DFT results

| crystal | space group | system | theory | remark | result | measured |
|---|---|---|---|---|---|---|
| Ge3Si2C | I-4m2 | - | LDA | - | modulus of rigidity (Hill average) 66.94 GPa; VRH Young's modulus 165.2 GPa; elastic constant C$_{11}$ 192.0 GPa; elastic constant C$_{12}$ 46.92 GPa; elastic constant C$_{13}$ 68.21 GPa; elastic constant C$_{33}$ 180.5 GPa | - |
| tetragonal LaNdB$_4$C$_4$ | P4/m | - | MACE-MPA-0 (machine-learned potential) | - | modulus of rigidity (Hill average) 101.0 GPa; VRH Young's modulus 259.1 GPa; elastic constant C$_{11}$ 454.1 GPa; elastic constant C$_{12}$ 230.7 GPa; elastic constant C$_{13}$ 83.13 GPa; elastic constant C$_{33}$ 241.5 GPa | - |
| trigonal TiSSe | P3m1 | on the lattice of HfSSe | PBE+D3(BJ) | - | modulus of rigidity (Hill average) 16.76 GPa; VRH Young's modulus 36.03 GPa; elastic constant C$_{11}$ 78.42 GPa; elastic constant C$_{12}$ 8.86 GPa; elastic constant C$_{13}$ -1.94 GPa | - |
| zinc blende TaC | - | - | PET-MAD-S 1.6 (machine-learned potential) | - | modulus of rigidity (Hill average) 79.65 GPa; VRH Young's modulus 213.7 GPa; relative energy (rocksalt phase = 0) 491.3 meV per atom | TaC (B1, Fm-3m): shear modulus = 220 GPa (300 K); TaC (Fm-3m): Young's modulus = 560 GPa |
| rhombohedral indium gallium aluminum antimonide (In$_2$GaAl$_2$Sb$_5$) | R3m | - | PBE+D3 | doubtful | modulus of rigidity (Hill average) 23.39 GPa; VRH Young's modulus 60.20 GPa; Poisson's ratio (Voigt–Reuss–Hill average) 0.287; hardness (Vickers, empirical estimate) 3.531 GPa; aggregate compressional wave velocity V$_P$ 3.979 km s⁻¹; isotropic aggregate V$_S$ 2.175 km s⁻¹ | - |
| trigonal Mg$_3$Pb$_3$S$_5$Se | P3m1 | - | PET-OMAD-S (machine-learned potential) | - | modulus of rigidity (Hill average) 34.96 GPa; VRH Young's modulus 88.17 GPa; elastic constant C$_{11}$ 97.24 GPa; elastic constant C$_{12}$ 37.74 GPa; elastic constant C$_{13}$ 43.66 GPa; elastic constant C$_{33}$ 111.6 GPa | - |
| tetragonal strontium aluminum telluride (SrAl$_2$Te$_4$) | I422 | on the lattice of BaAl2Te4 | rev-vdW-DF2 | - | modulus of rigidity (Hill average) 12.67 GPa; VRH Young's modulus 31.45 GPa; elastic constant C$_{11}$ 26.05 GPa; elastic constant C$_{12}$ 16.75 GPa; elastic constant C$_{13}$ 10.27 GPa | - |
| Pb3SSeTe | P3m1 | - | PET-OMat-S (machine-learned potential) | - | modulus of rigidity (Hill average) 21.36 GPa; VRH Young's modulus 54.90 GPa; elastic constant C$_{11}$ 70.45 GPa; elastic constant C$_{12}$ 24.92 GPa; elastic constant C$_{13}$ 33.85 GPa; elastic constant C$_{33}$ 57.11 GPa | - |
| tetragonal sodium lanthanum zirconium oxide (NaLaZr$_2$O$_6$) | P4/mmm | - | MACE-MPA-0 (machine-learned potential) | - | modulus of rigidity (Hill average) 69.28 GPa; VRH Young's modulus 182.5 GPa; elastic constant C$_{11}$ 295.8 GPa; elastic constant C$_{12}$ 82.23 GPa; elastic constant C$_{13}$ 105.8 GPa; elastic constant C$_{33}$ 322.4 GPa | - |
| monoclinic intermetallic PtPdNi$_2$ | C2/m | - | SevenNet-0 (machine-learned potential) | - | modulus of rigidity (Hill average) 62.64 GPa; VRH Young's modulus 170.7 GPa; Poisson's ratio (Voigt–Reuss–Hill average) 0.362; aggregate compressional wave velocity V$_P$ 4.742 km s⁻¹; isotropic aggregate V$_S$ 2.204 km s⁻¹; θ$_D$ from the mean sound velocity 310.4 K | - |
| wurtzite Si$_{0.5}$Ge$_{0.5}$ | P6$_3$mc | - | GFN1-xTB (tight binding) | - | modulus of rigidity (Hill average) 38.15 GPa; VRH Young's modulus 97.98 GPa; elastic constant C$_{11}$ 133.3 GPa; elastic constant C$_{12}$ 52.17 GPa; elastic constant C$_{13}$ 39.84 GPa; elastic constant C$_{33}$ 150.6 GPa | - |
| trigonal TiHf$_2$CN$_2$ | P$\bar{3}$m1 | - | PET-OMat-S (machine-learned potential) | - | modulus of rigidity (Hill average) 163.7 GPa; VRH Young's modulus 401.8 GPa; elastic constant C$_{11}$ 458.6 GPa; elastic constant C$_{12}$ 137.1 GPa; elastic constant C$_{13}$ 142.2 GPa; elastic constant C$_{33}$ 449.0 GPa | - |
| trigonal ordered In$_{0.5}$Sc$_{0.5}$N | P3m1 | on the lattice of InGaN2 | GGA-PBEsol | - | modulus of rigidity (Hill average) 35.47 GPa; VRH Young's modulus 100.8 GPa; elastic constant C$_{11}$ 282.3 GPa; elastic constant C$_{12}$ 199.4 GPa; elastic constant C$_{13}$ 177.2 GPa | - |
| orthorhombic intermetallic Fe$_3$AuNi$_8$ | Pmmm | - | EAM (force field) | - | modulus of rigidity (Hill average) 57.48 GPa; VRH Young's modulus 152.8 GPa; Poisson's ratio (Voigt–Reuss–Hill average) 0.330; aggregate compressional wave velocity V$_P$ 4.759 km s⁻¹; isotropic aggregate V$_S$ 2.400 km s⁻¹; θ$_D$ from the mean sound velocity 354.3 K | - |
| cubic perovskite SrNbO$_3$ | - | on the lattice of BaNbO3 | SevenNet-l3i5 (machine-learned potential) | - | modulus of rigidity (Hill average) 63.09 GPa; VRH Young's modulus 165.6 GPa; elastic constant C$_{11}$ 279.8 GPa; elastic constant C$_{12}$ 80.55 GPa; elastic constant C$_{44}$ 46.07 GPa; Poisson's ratio (Voigt–Reuss–Hill average) 0.312 | - |
| tetragonal potassium sodium tantalum oxide (KNaTa$_2$O$_6$) | P4/mmm | - | SevenNet-l3i5+D3(BJ) (machine-learned potential) | - | modulus of rigidity (Hill average) 107.9 GPa; VRH Young's modulus 273.1 GPa; elastic constant C$_{11}$ 433.8 GPa; elastic constant C$_{12}$ 75.16 GPa; elastic constant C$_{13}$ 72.23 GPa; elastic constant C$_{33}$ 439.6 GPa | - |
| trigonal Hg$_3$S$_2$Se | P3m1 | - | Stillinger-Weber (force field) | - | modulus of rigidity (Hill average) 22.19 GPa; VRH Young's modulus 59.51 GPa; elastic constant C$_{11}$ 95.05 GPa; elastic constant C$_{12}$ 48.00 GPa; elastic constant C$_{13}$ 44.27 GPa; elastic constant C$_{33}$ 97.94 GPa | - |
| cubic strontium titanium oxide (SrTiO$_3$) | Pm$\bar{3}$m | on the lattice of SrFeO3 | SevenNet-0 (machine-learned potential) | - | modulus of rigidity (Hill average) 104.0 GPa; VRH Young's modulus 262.7 GPa; elastic constant C$_{11}$ 332.2 GPa; elastic constant C$_{12}$ 111.2 GPa; elastic constant C$_{44}$ 99.87 GPa; Poisson's ratio (Voigt–Reuss–Hill average) 0.263 | unstrained SrTiO3 (Pm-3m): shear modulus = 116.8 GPa, Young's modulus = 285 GPa, C12 = 102.5 GPa (single crystal, 293 K, ultrasonic), Poisson's ratio = 0.232 (bulk); unstrained SrTiO3 (cubic perovskite, Pm-3m): C11 = 319 GPa (298 K); unstrained SrTiO3 (cubic, Pm-3m): C44 = 123.6 GPa (single crystal) |
| orthorhombic ordered MgS$_{0.8}$Se$_{0.2}$ | Imm2 | - | SevenNet-0+D3(BJ) (machine-learned potential) | - | modulus of rigidity (Hill average) 20.26 GPa; VRH Young's modulus 54.18 GPa; Poisson's ratio (Voigt–Reuss–Hill average) 0.337; aggregate compressional wave velocity V$_P$ 5.882 km s⁻¹; isotropic aggregate V$_S$ 2.917 km s⁻¹; θ$_D$ from the mean sound velocity 343.1 K | - |
| tetragonal ordered Sc$_{0.5}$Ga$_{0.5}$N | P4/mmm | on the lattice of ScInN2 | LDA | - | modulus of rigidity (Hill average) 90.16 GPa; VRH Young's modulus 215.2 GPa; elastic constant C$_{11}$ 293.9 GPa; elastic constant C$_{12}$ -21.48 GPa; elastic constant C$_{13}$ 87.23 GPa; elastic constant C$_{33}$ 160.9 GPa | - |
| tetragonal lithium tantalum niobium oxide (Li$_2$TaNbO$_6$) | P4/m | - | MACE-MPA-0 (machine-learned potential) | - | modulus of rigidity (Hill average) 92.71 GPa; VRH Young's modulus 227.9 GPa; elastic constant C$_{11}$ 223.2 GPa; elastic constant C$_{12}$ 96.18 GPa; elastic constant C$_{13}$ 57.45 GPa; elastic constant C$_{33}$ 423.1 GPa | - |
| cubic cesium strontium iodide (CsSrI$_3$) | Pm$\bar{3}$m | - | PET-OMat-S (machine-learned potential) | - | modulus of rigidity (Hill average) 5.20 GPa; VRH Young's modulus 13.73 GPa; elastic constant C$_{11}$ 29.55 GPa; elastic constant C$_{12}$ 4.44 GPa; elastic constant C$_{44}$ 2.60 GPa; Poisson's ratio (Voigt–Reuss–Hill average) 0.321 | - |
| YGa2AlN4 | P-42m | - | PET-OMat-S (machine-learned potential) | - | modulus of rigidity (Hill average) 58.86 GPa; VRH Young's modulus 155.7 GPa; elastic constant C$_{11}$ 207.4 GPa; elastic constant C$_{12}$ 119.8 GPa; elastic constant C$_{13}$ 115.9 GPa; elastic constant C$_{33}$ 202.8 GPa | - |
| cubic perovskite PbHfO$_3$ | - | - | GGA-PBE | - | modulus of rigidity (Hill average) 87.45 GPa; VRH Young's modulus 223.3 GPa; elastic constant C$_{11}$ 321.5 GPa; elastic constant C$_{12}$ 89.05 GPa; elastic constant C$_{44}$ 72.19 GPa | - |
| YPb3 | Pm-3m | - | LDA | - | modulus of rigidity (Hill average) 14.22 GPa; VRH Young's modulus 39.64 GPa; elastic constant C$_{11}$ 69.91 GPa; elastic constant C$_{12}$ 58.21 GPa; elastic constant C$_{44}$ 25.38 GPa; Poisson's ratio (Voigt–Reuss–Hill average) 0.394 | - |
| monoclinic strontium ytterbium magnesium antimonide (SrYbMg$_4$Sb$_4$) | P2/m | - | GGA-PBEsol | doubtful | modulus of rigidity (Hill average) 26.68 GPa; VRH Young's modulus 66.16 GPa; Poisson's ratio (Voigt–Reuss–Hill average) 0.240; aggregate compressional wave velocity V$_P$ 3.969 km s⁻¹; isotropic aggregate V$_S$ 2.322 km s⁻¹; θ$_D$ from the mean sound velocity 251.4 K | - |
| 4H-SiC | P6$_3$mc | started as P63mc | PET-OMat-S (machine-learned potential) | - | modulus of rigidity (Hill average) 185.2 GPa; VRH Young's modulus 430.6 GPa; relative total energy (Imm2 phase taken as zero) -340.0 meV per atom | Young's modulus = 423.81 GPa (α (4H reflection used), ceramic, hot isostatically pressed, ground crosswise, mechanical bending); SiC (phase not stated): shear modulus = 192 GPa |
| hexagonal intermetallic CoNi$_4$Pd$_5$ | P$\bar{6}$m2 | - | EAM (force field) | - | modulus of rigidity (Hill average) 47.34 GPa; VRH Young's modulus 129.0 GPa; elastic constant C$_{11}$ 238.2 GPa; elastic constant C$_{12}$ 141.7 GPa; elastic constant C$_{13}$ 102.2 GPa; elastic constant C$_{33}$ 244.7 GPa | - |
| CuAu-ordered In$_{0.5}$Ga$_{0.5}$P | - | - | PET-MAD-S 1.6 (machine-learned potential) | - | modulus of rigidity (Hill average) 39.42 GPa; VRH Young's modulus 99.90 GPa; elastic constant C$_{11}$ 131.3 GPa; elastic constant C$_{12}$ 27.09 GPa; elastic constant C$_{13}$ 54.57 GPa; elastic constant C$_{33}$ 108.4 GPa | - |
| Pt2VSi | P21/m | - | PET-OMat-S (machine-learned potential) | - | modulus of rigidity (Hill average) 41.63 GPa; VRH Young's modulus 113.6 GPa | - |
| In4ScAlN6 | P3m1 | - | PET-MAD-S 1.6 (machine-learned potential) | - | modulus of rigidity (Hill average) 57.96 GPa; VRH Young's modulus 153.7 GPa; elastic constant C$_{11}$ 229.7 GPa; elastic constant C$_{12}$ 108.8 GPa; elastic constant C$_{13}$ 100.8 GPa; elastic constant C$_{33}$ 245.4 GPa | - |
| monoclinic vanadium tantalum niobium carbide (VTaNbC$_3$) | C2/m | C2/m order with 67% unlike pairs | PET-OMat-S (machine-learned potential) | - | modulus of rigidity (Hill average) 181.2 GPa; VRH Young's modulus 449.9 GPa; Poisson's ratio (Voigt–Reuss–Hill average) 0.241; aggregate compressional wave velocity V$_P$ 7.506 km s⁻¹; isotropic aggregate V$_S$ 4.383 km s⁻¹; θ$_D$ from the mean sound velocity 659.1 K | - |